DFT-PBEsol gives MgScTa [I4mm] a calculated VBM–CBM gap of 0.0 eV.
v2-sregTM gives La2NiSb [Pnma] (+2% uniaxial strain along [001]) a mean density of states in a window of roughly ±0.4 eV centred on E_F of 0.823 states/eV per atom.
In experiments on Mg2P2O7 (monoclinic, P21/c), the density is 3.06 g/cm³. DFT (r2SCAN) predicts that magnesium pyrophosphate (Mg2P2O7) [P2_1/c] has a ρ_calc of 3.208 g cm⁻³, an average nearest-neighbor distance of 1.617 angstrom, an a of 4.503 angstrom, a b-axis length of 9.915 angstrom, a c-axis lattice parameter of 5.207 angstrom and a lattice angle β of the conventional cell of 97.74 deg.
DFT (r2SCAN) gives Cr5Pb [Cmmm] a V/N of 13 Å³ per atom.
vdW-DF2 predicts that W2ReS4Se2 [Cm] (at 2 GPa) has a mean density of states in a window of roughly ±0.2 eV centred on E_F of 0.543 states/eV per atom.
RPA@r2SCAN gives VCuGa2 [P4/mmm] (remark: doubtful: it includes the strain energy of another functional's geometry) a ΔH_f of -0.2 eV atom⁻¹.
DFT (r2SCAN) gives Ca2SnO4 [Pbam] (-1.5% biaxial strain in the (010) plane) (remark: doubtful) a hole effective mass (harmonic mean over directions) of 3.725 m_e.
DFT (r2SCAN) gives Co3CuSe4S4 [C2/m] (+3% shear strain between [010] and [100]) an average nearest-neighbor distance of 2.276 angstrom, a shortest Cu nearest-neighbour distance of 2.260 angstrom and a d_max from Cu to its first coordination shell of 2.261 angstrom.
hybrid DFT (HSE06) predicts that Au2InAsSe4 [I-4] has a ΔH_f of -0.1 eV atom⁻¹.
r2SCAN+D3(BJ) predicts that GaAl2B5N8 [P3m1] (remark: doubtful: the average over energy may be far from the value at the Fermi level itself, and can even change the other way) has a mean density of states in a window of roughly ±0.4 eV centred on E_F of 0.067 states/eV per atom.
Experiment gives Al0.4Ga0.6As (alloy, F-43m) a band gap of 1.92 eV (film, 296 K, band-edge photoluminescence peak energy, composition by AES). r2SCANh gives ordered Al0.4Ga0.6As [Imm2] a calculated VBM–CBM gap of 2.0 eV.
evGW0@r2SCAN gives Al6MoO12 [R-3] a calculated VBM–CBM gap of 4.7 eV.
DFT (r2SCAN) predicts that Ba2IrPtIn4 [Amm2] (+1% uniaxial strain along [010]) has an a of 8.055 angstrom, a b-axis length of 4.561 angstrom, a c-axis lattice parameter of 11.62 angstrom, a ρ_calc of 8.718 g cm⁻³, an average nearest-neighbor distance of 2.888 angstrom and a shortest Ba nearest-neighbour distance of 3.128 angstrom.
DFT (r2SCAN) gives PdZrF6 [R-3] (at 1.5 GPa) a V/N of 14 Å³ per atom.
DFT (r2SCAN) predicts that ScBiSe3 [P2_1/m] has a bulk modulus of 29 GPa.
DFT (r2SCAN) predicts that Ba2GdSbO6 [Fm-3m] has a conduction-band effective mass of 0.38 m_e.
Experiment gives C5FeO5 (C2/c) at ambient pressure a volume of 16.01 Å³/atom (diffraction). r2SCAN+D3(BJ) gives C5FeO5 [C2/c] (at 1 GPa) a V/N of 14 Å³ per atom.
DFT (r2SCAN) gives CsCl-type VRu (started as P4/mmm) a ΔH_f of -0.3 eV atom⁻¹.
HSE06+D3 predicts that La2Te2S [R-3m] (+3% biaxial strain in the (0001) plane, other dimensions held) has a conduction-band effective mass of 0.68 m_e.
DFT (r2SCAN) gives SrCu2Se4 [I4_1/a] (+1.2% biaxial strain in the (001) plane) a perpendicular strain ε_⊥ along the (001) normal of -0.954 %.
MS-PBEl predicts that MnCr2SiSe6 [R3] (-1% biaxial strain in the (0001) plane) has a magnetization M of 1.1 Bohr magnetons per atom.
DFT (r2SCAN) gives Sn3Si2GeN8 [Cm] (at 5 GPa) a d_max from Ge to its first coordination shell of 2.118 angstrom and a relative change in volume ΔV/V_0 of -2.089 %.
HSE03 predicts that ordered MoS0.5SeTe0.5 [P3m1] (+3% biaxial strain in the (0001) plane) has a calculated direct gap E_g,dir of 0.545 eV.
DFT-PBEsol predicts that Li2HgSnS2Te2 [Ama2] has a V/N of 27 Å³ per atom.
DFT-PBEsol predicts that Fe3N [P6322] (spins 90° spiral) has an average nearest-neighbor distance of 1.877 angstrom.
HISS+SOC predicts that ScZr2Au3Al3 [Amm2] has a V/N of 18 Å³ per atom.
PBEsol+DMFT predicts that MgTaCoAu [P4mm] (on the lattice of MgTaPtAu) has a largest long-lived d-shell local moment in the paramagnetic state of 0.314 Bohr magnetons, a largest instantaneous d-shell magnetic moment of 1.446 Bohr magnetons and a mass enhancement factor of 1.239.
G0W0+BSE gives C8H26Al2N4 [P-1] (at 6 GPa) a binding energy E_bind of the lowest momentum-direct exciton of 0.799 eV and a 589 nm refractive index with excitonic contributions included of 1.798.
OFR2 gives ordered Zr0.2Ti0.8Se2 [P-3m1] (at 2 GPa) a calculated VBM–CBM gap of 0.0 eV.
DFT-PBEsol predicts that BaAgPSe4 [I-4] (remark: doubtful: it relaxed to a cell whose proportions differ from the given one's by over 8%) has a hole effective mass (harmonic mean over directions) of 0.742 m_e and a median energy of optical transitions of 4.324 eV.
rev-vdW-DF2 predicts that ordered HfSSe0.75Te0.25 [P3m1] has a ΔH_f of -1.5 eV atom⁻¹.
hybrid DFT (HSE06) predicts that ordered Sr0.5Ca1.5RuGa [Cm] (+2.25% shear strain between [010] and [100]) has a calculated VBM–CBM gap of 0.0 eV.